First-principles data

With DFT (PBE), we obtain for the (11-20) surface of Ga2NP [R3m] (3.6 Å film) an electron affinity of 3.42 eV.
With r2SCAN meta-GGA, we obtain for the (112̄0) face of Zr₂CN [R3̄m] (6.5 Å thick) a density of states within about 0.2 eV of the Fermi level of 0.492 states/eV per atom.
With DFT-LDA, we obtain for the (1 0 0) face of ordered Ni₂Ge₀.₅Si₀.₅ [Pmn2₁] (5.6 Å thick) a work function of 4.96 eV.
Calculations on the (0 1 0) face of LuSc₂N₃ [Immm] (6.9 Å thick) with DFT (PBE) yield an ionization energy of 3.33 eV.
With MACE-MPA-0 (machine-learned potential), we obtain for the (010) surface of CoPdNi2 [C2/m] (3.9 Å film) a surface energy of 2.04 J/m².
With DFT (PBEsol), we obtain for ordered In₀.₅Ga₀.₁Al₀.₄P [Pm] (remark: doubtful) an electron effective mass of 0.37 electron masses.
With DFT-LDA, we obtain for a 2D form of WSSe [Cm] (2-layer stack) (remark: doubtful) an ionization energy of 5.57 eV.
With DFT (PBE), we obtain for Zn substituting for Al (next to 6 Al and 6 Ti) in TiAl2 [I41/amd] (1 in 16) a density of states within about 0.4 eV of the Fermi level of 0.468 states/eV per atom.
Calculations on tin(IV) oxide [P3₂21] with DFT (PBEsol) yield a theoretical smallest direct gap of 1.878 eV. In the lab, SnO2 (P42/mnm) shows a band gap of 3.5 eV (n-type electrode).
Calculations on BiSb₃Se₃Te₃ [Pm] with revPBE+D3(BJ) (remark: doubtful: it includes the strain energy of another functional's geometry) yield a formation energy of -0.21 eV per atom.
With DFT (PBE), we obtain for the (001) surface of Ag2CuAl2 [C2/m] (13.9 Å film) a work function of 4.06 eV.
Calculations on a neutral Pb-on-Ge antisite (site 2 of 2) in Ge2PbC3 [P3m1] (24-atom cell, from the pure elements) with r2SCAN meta-GGA yield a formation energy of 1.73 eV.
With RPBE+D3, we obtain for neutral Ga on the P site (site 3 of 4) in ordered In₀.₂₅Ga₀.₇₅P [R3m] (32 atoms/cell) a net spin moment of the cell of 0.083 μB and a largest spin moment on one atom of 0.010 μB.
With DFT-LDA, we obtain for the (0 1 0) face of ordered Mg₀.₂₅Zn₀.₇₅O [Cm] (4.9 Å thick) an electron affinity of 4.04 eV.
Calculations on the (1 1 0) face of chalcopyrite silver gallium disulfide (6.1 Å thick) with PBE0@PBE yield a theoretical band gap of 3.74 eV. In the lab, bulk AgGaS2 (chalcopyrite, I-42d) shows a band gap of 2.73 eV (300 K).
With PBE+D3(BJ), we obtain for Mo2SSe3 [C2/m] a theoretical smallest direct gap of 1.224 eV.
Calculations on a Nb dopant on a Ta site (site 1 of 2) in ordered Hf₀.₅Zr₀.₅TaSi₂ [Pmm2] (25% niobium, +2% biaxial epitaxial strain on (001), i.e. {10-10} referred to the hexagonal parent cell) with rev-vdW-DF2 yield a density of states within about 0.4 eV of the Fermi level of 0.492 states/eV per atom.
With DFT-LDA, we obtain for a neutral In vacancy in Y₃ScIn₂N₆ [Pmmm] (24 atoms/cell) (remark: doubtful: the moment doesn't fit the electron count, so bands are partly filled on this k-mesh) a net spin moment of the cell of 2.699 μB and a largest spin moment on one atom of 0.604 μB.
With DFT (PBEsol), we obtain for TaNb₂N₃ [P6̄m2] (with +1.5% equibiaxial strain applied parallel to (0001)) a density of states within about 0.4 eV of the Fermi level of 0.146 states/eV per atom.
Calculations on the (112̄0) face of ordered ZnS₀.₆Se₀.₄ [R3m] (7.6 Å thick) with DFT-LDA yield a mean distance to the nearest neighbour of 2.278 Å, a distance between the film's outermost nuclei of 6.420 Å and a shortest distance between two atoms of 2.213 Å.
Calculations on Na₂LiRh₃O₆ [C2/m] with r2SCAN meta-GGA yield an energy of mixing from NaRhO2 and LiRhO2 in the R-3m structure of 13.40 meV/atom.
With DFT (PBEsol), we obtain for ordered In₀.₅Ga₀.₅N [P3m1] a theoretical band gap of 0.31 eV. In the lab, In0.5Ga0.5N (alloy, wurtzite, P63mc) shows a band gap of 1.75 eV (film, 295 K, optical absorption).
With DFT-LDA, we obtain for HfZr2Ti2N5 [C2/m] a density of states within about 0.4 eV of the Fermi level of 0.375 states/eV per atom.
With PET-OMat-S (machine-learned potential), we obtain for the (0 0 1) face of HfVO₄ [P2₁/c] (5.1 Å thick) a surface energy of 1.04 J/m².